Computed values

* Al3GaO4 in P1, +2.4% uniaxial strain along [001], other dimensions held: GW (G0W0 from HSE06) computed bandgap energy 4.45 eV
* 2H-molybdenum(IV) telluride in P6₃/mmc, under uniaxial strain of -1.5% in the [1-100] direction: rVV10 wavenumber of the lowest-lying optical phonon at the Brillouin zone centre (negative if imaginary) 22.66 cm^-1, lattice thermal conductivity (κxx + κyy + κzz)/3 at 300 K 14.51 W/(m·K), lattice contribution to the thermal conductivity normal to the c axis at 300 K 20.58 W/(m·K), c-axis component of the lattice thermal conductivity tensor at 300 K 2.359 W/(m·K), Tr(κL)/3 at 300 K with zero isotopic mass variance 15.40 W/(m·K) [lab value: unstrained MoTe2 (P63/mmc): thermal conductivity 2.5 W/(m K) (single crystal, along c, 300 K, TDTR), thermal conductivity 19 W/(m K) (single crystal, in the basal plane, 300 K, beam-offset TDTR)]
* tetragonal VIr, shear strain of +5.4% between the [110] and [001] directions: DFT (r2SCAN) average nearest-neighbor distance ⟨dNN⟩ 2.585 angstrom, shortest Ir–neighbor distance in the first coordination shell 2.585 angstrom, maximum first-shell bond length around iridium 2.738 angstrom
* Fr₂AuScBr₂Cl₄ in I4/mmm: PBE0 computed direct band gap 4.710 eV
* Hf₄PtPd in P4/mmm: HISS (remark: without LO-TO splitting) highest-frequency Γ mode without LO–TO splitting 174 cm^-1
* scheelite lanthanum orthoniobate: evGW0@PBEsol computed bandgap energy 6.57 eV [lab value: LaNbO4 (C2/c): optical gap 4.35 eV (from a fit that allows for excitons, at an unstated temperature, by diffuse reflectance, on a powder)]
* GaScIn₂N₄ in C2/m: hybrid DFT (HSE06) computed direct band gap 2.429 eV
* MgTe in F-43m, +0.8% uniaxial strain along [001]: DFT (r2SCAN) strain energy 0.173 meV per atom, uniaxial tensile stress (negative in compression) 0.194 GPa
* AgAuSn4Bi6 in P1: r2SCAN+rVV10 computed bandgap energy 0.00 eV
* magnesia (MgO) in P4₂/mnm: HSE06+BSE n_BSE(589 nm) 1.816 [lab value: MgO (periclase, Fm-3m): refractive index 1.737 (single crystal, at 589 nm, synthetic)]
* beta-molybdenum digermanide in I4/mmm, under uniaxial strain of -1.2% in the [100] direction: hybrid DFT (HSE06) (remark: without LO-TO splitting) highest-frequency Γ mode without LO–TO splitting 279 cm^-1
* Zn₂SiTe₄ in I-42m: DFT (PBEsol) electron effective mass 0.53 m0
* Ti₃Mo₂Cu in P4/mmm: PET-OMat-S (machine-learned potential) C11 200.4 GPa, C12 132.3 GPa, C13 103.8 GPa, C33 209.9 GPa, C44 -0.12 GPa
* Ni₅Al in Cmmm, under uniaxial strain of -4.5% in the [001] direction: EAM (force field) wavenumber of the lowest-lying optical phonon at the Brillouin zone centre (negative if imaginary) 178.3 cm^-1
* SnPb₃C₂Ge₂ in Pmm2, biaxially strained by +1.6% in the (001) plane, cell otherwise fixed: optB88-vdW computed bandgap energy 0.00 eV
* Ti₄Pt₄Ge₃Si in Pmm2: DFT (PBEsol) (remark: doubtful) mean clamped-ion dielectric constant 18.87, lattice thermal conductivity (κxx + κyy + κzz)/3 at 300 K 24.00 W/(m·K), Tr(κL)/3 at 300 K with zero isotopic mass variance 24.47 W/(m·K), polarization-averaged long-wavelength refractive index 4.344
* ScAuS₂ in P3m1: HISS+SOC average volume per atom 20.6 A^3/atom
* Pd₇Te in Fm-3m: HSE12 computed bandgap energy 0.00 eV
* La₂AgIn₃ in P3m1: PET-OMAD-S (machine-learned potential) average volume per atom 26.4 A^3/atom
* SrCaMgAs₂ in Cmc2₁: optB88-vdW average volume per atom 26.6 A^3/atom
* Ag2AlInO4 in C2/m: DFT (r2SCAN) polycrystalline shear modulus in the Voigt-Reuss-Hill approximation 44.73 GPa, polycrystalline Young's modulus (Hill) 121.7 GPa, max. Γ phonon freq. (computed cell) 660.4 cm^-1, energy of mixing ΔE_mix (reference states: AgAlO₂ and AgInO₂, both in space group R-3m) 59.18 meV per atom, Poisson's ratio (Hill) 0.360, longitudinal acoustic velocity (polycrystalline average) 5.481 km s⁻¹
* ZrNi₂Si₂ in I4/mmm, biaxial ε∥ = -1.5%, (110) plane: HSE12s average volume per atom 13.2 A^3/atom [lab value: unstrained ZrNi2Si2 (I4/mmm): volume 13.61 Å³/atom (diffraction)]
* Ga2TeSe in R-3m: PET-OMAD-S (machine-learned potential) polycrystalline shear modulus in the Voigt-Reuss-Hill approximation 21.55 GPa, polycrystalline Young's modulus (Hill) 57.57 GPa, C11 89.08 GPa, C12 45.73 GPa, C13 41.87 GPa, C33 89.25 GPa
* MoP2 in Cmc21, -1% uniaxial strain along [100]: hybrid DFT (HSE06) average volume per atom 14.3 A^3/atom
* La₂GeMoO₈ in I-4, biaxial ε∥ = +0.8%, (001) plane: DFT (PBEsol) static k value 17.7
* Mn₂CoAl in F-43m, shear strain of +3% between the [110] and [001] directions: DFT (r2SCAN) (remark: doubtful: the run may have ended in a false, metastable or unconverged electronic or spin state) max. atomic spin moment ms 3.657 μ_B
* NbFe2Ni in P4/mmm, at 2.5 GPa: DFT (PBEsol) wavenumber of the lowest-lying optical phonon at the Brillouin zone centre (negative if imaginary) 183.9 cm^-1
* ScTaP2 in P4/mmm: DFT (PBEsol) (remark: without LO-TO splitting) highest-frequency Γ mode without LO–TO splitting 411 cm^-1
* Co₄Si in I4/m, under uniaxial strain of -1% in the [001] direction: MACE-MPA-0 (machine-learned potential) wavenumber of the lowest-lying optical phonon at the Brillouin zone centre (negative if imaginary) 169.0 cm^-1
* KNaMg2As2 in P4mm: r2SCAN+D4 electron effective mass 0.18 m0
* PdPtGe in F-43m: DFT-LDA formation enthalpy -0.44 eV/atom
* Sc₂SrSnO₆ in R3: DFT (r2SCAN) electron effective mass 0.55 m0